SiC (Imm2) by PET-MAD-S 1.6 (machine-learned potential) -> volume per atom 11.2 A^3/atom; vs experiment: SiC (51-layer polytype, R3m): volume = 10.34 Å³/atom (diffraction)
chalcopyrite AgGaS2 (I-42d), uniaxial strain ε = -1.2% along [110] by PBEsol -> volume per atom 20.9 A^3/atom; vs experiment: unstrained AgGaS2 (I-42d): volume = 21.15 Å³/atom (diffraction)
thoreaulite (SnTa2O6) by PBEsol -> volume per atom 12.9 A^3/atom; vs experiment: SnTa2O6 (Cc): volume = 12.85 Å³/atom (diffraction)
YSH (P6_3/mmc), +1% (11-20) biaxial strain by PET-OMat-S (machine-learned potential) -> volume per atom 15.4 A^3/atom